Computed values

According to r2SCAN meta-GGA, SmBN$_{2}$ in R-3c, #167 has an average volume per atom of 11.8 A^3/atom.
According to r2SCAN+rVV10, Sc2ZrC2 in R-3m has an average volume per atom of 16.1 A^3/atom.
According to DFT (PBEsol), BaLa5AlSnO2 in P4/mmm has an average volume per atom of 25.6 A^3/atom.
According to r2SCAN+rVV10, ordered Sr$_{0.75}$Ca$_{0.25}$Se in Cmmm, #65 has an average volume per atom of 29.3 A^3/atom.
According to r2SCAN meta-GGA, PbSnO$_{4}$ in Cmmm, #65 has an average volume per atom of 13.1 A^3/atom.
At the r2SCAN meta-GGA level, Cs$_{6}$K$_{6}$Ge$_{8}$Ta$_{6}$Si$_{4}$O$_{45}$ in P1, #1 shows an average volume per atom of 15.8 A^3/atom.
At the r2SCAN meta-GGA level, Ti2Pt3AuAl14 in I4mm shows an average volume per atom of 16.7 A^3/atom.
According to r2SCAN meta-GGA, KAl(CN2)2 in P-4n2 has an average volume per atom of 17.9 A^3/atom.
According to r2SCAN meta-GGA, GaSiHSe in Pnma, #62 has an average volume per atom of 19.8 A^3/atom.
According to HSE06 hybrid DFT, Zn$_{4}$V$_{2}$O$_{9}$ in P2$_{1}$, #4 has an average volume per atom of 12.2 A^3/atom. As measured, it has a volume of 12.17 Å³/atom (diffraction).
According to r2SCAN+U+rVV10, Pb2Mn3O8 in R-3m has an average volume per atom of 13.4 A^3/atom.
At the r2SCAN meta-GGA level, LuInO$_{3}$ in P6$_{3}$cm, #185 shows an average volume per atom of 13.6 A^3/atom.
At the DFT (PBEsol) level, Hf$_{2}$Sb in I4/mmm, #139 shows an average volume per atom of 21.4 A^3/atom.
According to r2SCAN meta-GGA, Ti9C6Bi2 in C2/m has an average volume per atom of 14.0 A^3/atom.
According to r2SCAN+rVV10, Ge$_{2}$W$_{8}$Se$_{13}$S$_{16}$ in P-1, #2 has an average volume per atom of 22.0 A^3/atom.
At the r2SCAN meta-GGA level, Hg$_{2}$AuAlS$_{4}$ in I-42m, #121 shows an average volume per atom of 23.3 A^3/atom.
At the r2SCAN meta-GGA level, Mg$_{3}$Co$_{2}$ in P4/mbm, #127 shows an average volume per atom of 16.8 A^3/atom.
According to HSE06 hybrid DFT, Ga$_{8}$Ti$_{7}$RuO$_{28}$ in P1, #1 has an average volume per atom of 12.6 A^3/atom.
At the r2SCAN+rVV10 level, SO3 in P21/c shows an average volume per atom of 12.7 A^3/atom. When SO3 (P21/c) is measured, the volume is 13.78 Å³/atom (diffraction).
At the r2SCAN meta-GGA level, K$_{2}$NbMo$_{7}$S$_{16}$ in P1, #1 shows an average volume per atom of 23.4 A^3/atom.
At the r2SCAN+D4 level, rhombohedral Bi2Te3 in R-3m shows an average volume per atom of 35.4 A^3/atom. Measurements on it find a volume of 33.87 Å³/atom (diffraction).
At the r2SCAN meta-GGA level, Cs$_{3}$Na$_{9}$(BO$_{3}$)$_{4}$ in P1, #1 shows an average volume per atom of 14.1 A^3/atom.
At the HSE06+D3 level, Ag2Mo4S9 in P21 shows an average volume per atom of 17.9 A^3/atom.
At the r2SCAN meta-GGA level, Li$_{4}$CaMo$_{3}$O$_{12}$ in P2/c, #13 shows an average volume per atom of 10.8 A^3/atom.
According to r2SCAN+rVV10, Zr$_{3}$Ti$_{3}$W$_{4}$Se$_{9}$S$_{11}$ in P3, #143 has an average volume per atom of 21.8 A^3/atom.
According to PBE0, Cs$_{2}$AcF$_{5}$ in Cmcm, #63 has an average volume per atom of 22.5 A^3/atom.
At the r2SCANh level, Ba23CuW7ReO48 in F-43m shows an average volume per atom of 17.0 A^3/atom.
According to HSE06 hybrid DFT, AgZn2ScO4 in P-3m1 has an average volume per atom of 12.9 A^3/atom.
According to r2SCAN meta-GGA, Nb7O8 in Cmmm has an average volume per atom of 12.4 A^3/atom.
At the r2SCAN meta-GGA level, Os$_{3}$Si$_{4}$P$_{3}$ in Im-3m, #229 shows an average volume per atom of 14.7 A^3/atom.
At the r2SCAN meta-GGA level, Ta$_{4}$CN$_{3}$ in P-6m2, #187 shows an average volume per atom of 10.9 A^3/atom.
At the r2SCAN meta-GGA level, Mg$_{2}$TaBO$_{6}$ in Pnma, #62 shows an average volume per atom of 9.9 A^3/atom.